At the DFT-PBEsol level, Ge₂Si₃C₃ in No. 156 shows a cell volume per atom of 12.7 A^3/atom.
At the DFT-PBEsol level, SrCaTe2 in R-3m shows a ΔH_f of -1.69 eV/atom.
According to vdW-DF-cx, Pt₃GeSi₂ in No. 8 has a D(E) averaged from about 0.2 eV below to about 0.2 eV above E_F of 0.388 states/eV per atom.
According to r2SCANh, ZnCN₂ in No. 122 (at 2 GPa) has a theoretical bandgap of 4.73 eV. In the lab, ZnCN2 (I-42d) at ambient pressure shows a band gap of 4.32 eV (indirect gap).
At the DFT-r2SCAN level, RuSn2 in I4/mcm shows a unit-cell parameter a of 6.381 Å, a lattice constant c of 5.767 Å, a volumetric mass density of 9.575 g/cm3, an average nearest-neighbor distance of 2.789 Å, a shortest center-to-vertex distance in the Sn coordination polyhedron of 2.789 Å and a d_max from Sn to its first coordination shell of 3.558 Å. In the lab, it shows a = 6.389, c = 5.693 Å (diffraction).
According to MS1, LiZrRhGe in No. 216 has a cell volume per atom of 14.9 A^3/atom.
According to PET-MAD-S 1.6+D3(BJ) (machine-learned potential), LiNbIrGa in No. 216 has a longitudinal wave speed c_L in a polycrystal of 5.241 km/s, a transverse sound velocity v_t of the polycrystalline aggregate of 2.757 km/s and a θ_D from elastic constants of 378.4 K.
At the MS-PBEl level, ordered Cd₀.₂₅Hg₀.₇₅Te in No. 160 (remark: doubtful: it includes the strain energy of another functional's geometry) shows a ΔH_f of -0.28 eV/atom.
According to DFT (LDA), LiYNiSi in F-43m (on the lattice of LiYPdSi) has a lowest optical phonon frequency at Γ (imaginary shown as negative) of 129.9 cm-1.
At the DFT-HSE06 level, Sr3Fe2O5 in Immm (at 6 GPa) shows a total magnetic moment per atom of 0.80 μB/atom.
At the DFT-PBEsol level, NaCuS in No. 129 shows a ΔH_f of -0.65 eV/atom.
At the r2SCAN+SOC level, η-AuSn₄ in No. 68 shows a ΔH_f of 0.02 eV/atom. In experiments on AuSn4 (phase not stated), the formation enthalpy is -9.25 kcal/mol, or -0.0802 eV/atom (298.15 K).